Sn$_2$Ge$_7$Si [Cm], neutral $\mathrm{Li_{i}}$ center, 30-atom simulation cell, with respect to the elemental phases | SCAN (remark: doubtful: it includes the strain energy of another functional's geometry) | E$_{form}$ -0.2 eV
WMoSe$_2$Te$_2$ [Pm], free-standing 2D crystal, N = 3 layers | r²SCAN (remark: doubtful) | EA 3.9 eV
2H-InAs, (10$\bar{1}$0) surface, 7.4 Å thick film | GGA-PBEsol | calculated E$_{gap}$ 0.8 eV [measured: InAs (wurtzite, P63mc): band gap 0.48 eV (nanostructure, 10 K, polarized photocurrent spectroscopy)]
NiFe intermetallic [P4/mmm], (110) surface, 5.1 Å thick film | GGA-PBE | work function 4.3 eV
Pt2S3Te [P3m1] | PBE+D3(BJ) | a-axis lattice constant 3.705 Å | c-axis length 9.398 Å
rock-salt AgCl [Fm-3m], (001) surface, 21.8 Å film | r²SCAN | EA 4.0 eV [measured: AgCl (Fm-3m): electron affinity 3 eV]
TaWGe2Si2 [Amm2], (010) surface, 7.0 Å film | DFT-LDA (remark: doubtful: it includes the strain energy of another functional's geometry) | E$_{surf}$ 2.3 J/m²
ZrTaCN [R3m], $\mathrm{Nb_{Ta}}$ center, biaxial ε$_∥$ = +4.5% on (0001), 14.3% Nb | GGA-PBE | a-axis lattice constant 3.353 Å | c-axis length 15.28 Å | average of the 6 shortest interatomic distances from the doping site 2.315 Å | ΔV/V (per-atom volumes) 0.053 %
niobium carbide (NbC) [F$\bar{4}$3m], (110) surface, 5.1 Å thick film | r²SCAN | work function 3.8 eV [measured: NbC (Fm-3m): work function 4.02 eV (298 K)]
alpha-PbO2-type TiO$_2$, (001) surface, 9.8 Å thick film | HSE | calculated direct band gap 4.058 eV [measured: bulk TiO2 (anatase, I41/amd): smallest direct gap 3.5 eV]
platinum telluride (PtTe) [R$\bar{3}$m], neutral $\mathrm{Pt_{Te}}$ center, 28-atom cell, Pt-rich growth conditions | r²SCAN+rVV10 (remark: doubtful: it includes the strain energy of another functional's geometry) | E$_{form}$ 1.6 eV
Nb2Mo3 [C2/m] | MACE-MPA-0 (machine-learned potential) | B$_0$ 269 GPa
CdZn$_4$SSe$_4$ [Imm2], (100) surface, 6.1 Å thick film | PBE+D3 | ionization energy 5.8 eV
hafnium chromium nitride (Hf$_4$CrN$_5$) [I4/m], $\mathrm{P_{N}}$ center (next to 2 Cr and 4 Hf), 1 in every 15 substituted | SevenNet-0 (machine-learned potential) | ΔE$_{sub}$ 2.1 eV
ZrSnTe4 [P2/m], sheet, 2 layers | GGA-PBE (remark: doubtful: the k-mesh, or the interpolation on it, may be too coarse) | mean density of states in a window of roughly ±0.2 eV centred on E$_F$ 0.343 states/eV per atom
AgCuAl$_3$ intermetallic [P3m1], $\mathrm{In_{Ag}}$ center, 1 in every 6 substituted | WC | mean density of states in a window of roughly ±0.4 eV centred on E$_F$ 0.317 states/eV per atom
InSbSe$_3$, free-standing 2D crystal | DFT-LDA | work function 5.5 eV
β-Sn [I4$_1$/amd] | GGA-PBEsol | mean density of states in a window of roughly ±0.4 eV centred on E$_F$ 0.471 states/eV per atom
GeSb$_2$Te$_4$ [R$\bar{3}$m], (10$\bar{1}$1) surface, 3.7 Å thick film | WC | mean density of states in a window of roughly ±0.2 eV centred on E$_F$ 0.494 states/eV per atom
GeAsSe [Pnna], sheet, 1 layer | r²SCAN+rVV10 | ionization energy 5.9 eV
gallium aluminum nitride (Ga$_2$AlN$_3$) [Imm2], neutral $\mathrm{V_{Al}}$ center, 30-atom host supercell | GGA-PBEsol | total spin moment per cell 3 Bohr magnetons | maximum site-projected spin moment 0.444 Bohr magnetons
L10 MnGa, (110) surface, 9.4 Å thick film | GGA-PBE | total magnetic moment per atom 1.3 μ_B/atom
eta-AuSn$_4$ [Ccce], (001) surface, 10.0 Å thick film | PET-MAD-S 1.6 (machine-learned potential) | E$_{surf}$ 0.4 J/m²
Ru$_2$Rh intermetallic [C2/m] | GGA-PBEsol | mean density of states in a window of roughly ±0.2 eV centred on E$_F$ 0.947 states/eV per atom